Calculated properties

vdW-DF-cx run on SnSeTe [P6_3mc] finished: DOS within ~0.2 eV of E_F = 0.627 states/eV per atom
PET-OMat-S (machine-learned potential) run on AuCuP [P4/nmm] finished: lowest ω_opt(Γ) (< 0 if imaginary) = -70.25 cm⁻¹
LDA run on NbZrCN [P4/mmm], uniaxial strain ε = -1% along [100] finished: average volume per atom = 11.2 Å³/atom
HSE06@PBE run on Ga2TeSe [P-6m2], -2% biaxial strain in the (0001) plane finished: calculated band gap = 1.17 eV [measured: GaTe0.5Se0.5 (alloy, monoclinic, C2/m): band gap 1.8 eV (nanostructure, photoluminescence)]
MACE-MPA-0 (machine-learned potential) run on TiNbN2 [P-6m2] finished: average volume per atom = 10.4 Å³/atom
WC run on NbSeTe, atomically thin sheet finished: DOS within ~0.2 eV of E_F = 0.938 states/eV per atom
PBE run on W4Fe2B [Fd-3m] finished: magnetic moment per atom = 0.46 Bohr magnetons per atom
SevenNet-0 (machine-learned potential) run on TaNb2Ru3 [P4/mmm] finished: average volume per atom = 16.2 Å³/atom
PBEsol run on LiSi2 [P-3m1] finished: ΔH_f = 0.04 eV atom⁻¹
PBEsol run on In3GaPSb2As [Pmm2], uniaxial strain ε = -3% along [001] finished: distance from Ga to its farthest first-shell neighbor = 2.612 Å, average transverse strain = 1.098 %
PBEsol run on 27R-SiC [R3m], uniaxial strain ε = +1.6% along [11-20] finished: hole eff. mass (directional harmonic avg.) = 0.574 m₀, strain energy = 3.623 meV per atom, σ_uniaxial (tensile > 0) = 7.170 GPa [measured: unstrained SiC (6H, P63mc): hole mass 1 m_e (single overall value)]
RPBE run on NbMoN2 [P6_3/mmc], ε_biax = -3% in the (0001) plane finished: DOS within ~0.2 eV of E_F = 0.309 states/eV per atom
r²SCAN+D3(BJ) run on KIn2CSb [P4mm], +1.5% biaxial strain in the (001) plane (remark: doubtful) finished: DOS within ~0.2 eV of E_F = 0.295 states/eV per atom
PBEsol run on ZnWO4, sheet, -1% biaxial strain in its plane finished: average nearest-neighbour interatomic distance = 1.847 Å, vertical distance between the top and bottom atoms = 4.489 Å, shortest Zn–X distance (X in the first shell) = 1.932 Å, distance from Zn to its farthest first-shell neighbor = 1.973 Å
PET-OMat-S (machine-learned potential) run on Y3Sc4GaN8 [Pm] finished: lowest ω_opt(Γ) (< 0 if imaginary) = 64.97 cm⁻¹
PBE run on rutile VO2 finished: DOS within ~0.2 eV of E_F = 0.511 states/eV per atom, spin polarization around the Fermi energy = 96.64 %, largest atomic spin magnetic moment = 1.051 μB
RPBE run on RuCuAl [F-43m], ε_biax = -1.5% in the (111) plane finished: calculated band gap = 0.00 eV
PBEsol run on Ba3FeN3 [P6_3/m] finished: magnetic moment per atom = 0.00 Bohr magnetons per atom
PBE run on Cs2O [R-3m], -3% (0001) biaxial strain, out-of-plane dimension fixed (remark: without LO-TO splitting) finished: highest Γ-point phonon frequency = 292 cm⁻¹
PBEsol run on Ti2PdZn [P4/mmm], -3% (001) biaxial strain, out-of-plane dimension fixed finished: lowest ω_opt(Γ) (< 0 if imaginary) = 130.0 cm⁻¹
LAK run on CuBiO2 [Immm], ε_biax = -2.25% in the (010) plane finished: hole eff. mass (directional harmonic avg.) = 1.496 m₀, strain energy = 11.25 meV per atom, avg. in-plane stress (+ = tension) = -4.380 GPa
PBEsol run on Li2RhScO4 [P-3m1], at 5 GPa finished: (V − V_0)/V_0 = -3.497 %
r2SCAN run on HfZrTi2O8 [C222], +2% biaxial strain in the (100) plane finished: average volume per atom = 13.0 Å³/atom
PBE run on SnHfO2S [P4/mmm], at 2 GPa finished: conduction-band effective mass = 0.14 m₀